Cu<sub>9</sub>Ni<sub>3</sub>La in C2/m, No. 12 by DFT (r2SCAN) → energy of formation -0.07 eV/atom
BiCsN in C2/m, No. 12 by r2SCAN+rVV10 → energy of formation -0.35 eV/atom
Sn<sub>2</sub>Li<sub>5</sub> in R-3m, No. 166 by DFT (r2SCAN) → energy of formation -0.44 eV/atom; vs measured: formation enthalpy -282 kJ/mol, or -0.417 eV/atom (δ)
PaBiBa<sub>2</sub>O<sub>6</sub> in Fm-3m, No. 225 by DFT (r2SCAN) → energy of formation -2.91 eV/atom
InMnYSe<sub>3</sub> in P2<sub>1</sub>/m, No. 11 by r2SCAN+rVV10 → energy of formation -1.26 eV/atom
CuScGe in P6<sub>3</sub>mc, No. 186 by DFT (r2SCAN) → energy of formation -0.71 eV/atom
Pb<sub>2</sub>PtRb in Cmcm, No. 63 by DFT (r2SCAN) → energy of formation -0.36 eV/atom
Cu<sub>2</sub>Li<sub>2</sub>CsBr<sub>6</sub> in C2/m, No. 12 by r2SCAN+U+rVV10 → energy of formation -1.21 eV/atom
AuAc<sub>2</sub>O<sub>2</sub> in I4/mmm, No. 139 by DFT (r2SCAN) → energy of formation -2.71 eV/atom
Zr3IrGa3Ge2 in P-62m by DFT (r2SCAN) → energy of formation -0.67 eV/atom
BiCdSrK<sub>2</sub>Sb in Pmc2<sub>1</sub>, No. 26 by r2SCAN+rVV10 → energy of formation -0.73 eV/atom
TaI<sub>2</sub>Br<sub>3</sub> in Pmmn, No. 59 by r2SCAN+rVV10 → energy of formation -0.78 eV/atom
Sc5Pt3 in P63/mcm by DFT (r2SCAN) → energy of formation -1.09 eV/atom
Sr3In2Sn2 in Immm by DFT (r2SCAN) → energy of formation -0.69 eV/atom
Ca3In2As4 in C2/c by r2SCAN+rVV10 → energy of formation -0.98 eV/atom
LaOF in Pnma, No. 62 by DFT (r2SCAN) → energy of formation -4.14 eV/atom; vs measured: LaOF (R-3m): formation enthalpy -1211 kJ/mol (powder, 298 K, oxide melt drop solution calorimetry)